DFT results

We ran DFT-r2SCAN on Rb2PdTe2 (space group Immm, No. 71) (remark: doubtful) and found that its static dielectric constant is 9.8. When ScSbO4 (space group Cmmm) (-0.8% uniaxial strain along [010]) is calculated with PET-OMat-S+D3(BJ) (machine-learned potential), the energy relative to the unstrained cell is 0.687 meV/atom and the uniaxial stress, positive in tension is -2.337 GPa. We ran SG4 on Na3AgBr3I (space group Pm-3m) and found that its bulk modulus is 24 GPa. When ordered AgInSe0.5S1.5 (space group C2, No. 5) is calculated with DFT-PBEsol, the shear modulus (Hill average) is 15.72 GPa, the Young's modulus (Hill average) is 43.38 GPa, the highest zone-centre vibration of the computed cell is 307.8 cm⁻¹, the energy of mixing from AgInSe2 and AgInS2 in the I-42d structure is 1.740 meV/atom, the Poisson's ratio (Hill average) is 0.379 and the longitudinal speed of sound in a polycrystal is 3.934 km/s. When Hf2Ti2Ru (space group R-3m) is calculated with DFT-HSE06, the density of states within about 0.2 eV of the Fermi level is 0.385 states/eV per atom. When LaRuCuB2 (space group I-4m2) is calculated with DFT (LDA), the volume is 13.9 Å³/atom. We ran TM on AlB2-type HfB2 (space group P6/mmm) (+1.5% uniaxial strain along [11-20]) and found that its volume is 9.8 Å³/atom. Experiment gives unstrained HfB2 (P6/mmm) a volume of 9.90 Å³/atom (diffraction). We ran SevenNet-l3i5 (machine-learned potential) on BaAg2Ga2 (space group I4/mmm, No. 139) (remark: doubtful: it relaxed to a cell whose proportions differ from the given one's by over 8%) and found that its shear modulus (Hill average) is 15.36 GPa, its Young's modulus (Hill average) is 41.77 GPa, its elastic constant C11 is 74.23 GPa, its elastic constant C12 is 27.85 GPa, its elastic constant C13 is 44.74 GPa and its elastic constant C33 is 65.35 GPa. When ordered In0.4Ga0.6P0.4As0.6 (space group Imm2, No. 44) is calculated with DFT-HSE06, the volume is 24.0 Å³/atom. We ran LDA (VWN) on MnIr2 (space group Cmmm, No. 65) (+3.6% uniaxial strain along [010]) and found that its density of states within about 0.2 eV of the Fermi level is 1.018 states/eV per atom, its spin polarisation near the Fermi level is 42.74 % and its largest spin moment on one atom is 2.634 μB. We ran DFT-PBEsol on KCdGaTe3 (space group P1, No. 1) (remark: without LO-TO splitting) and found that its highest zone-center phonon frequency is 219 cm-1. When Ti2CP (space group P63/mmc) is calculated with DFT (LDA), the density of states within about 0.2 eV of the Fermi level is 0.601 states/eV per atom.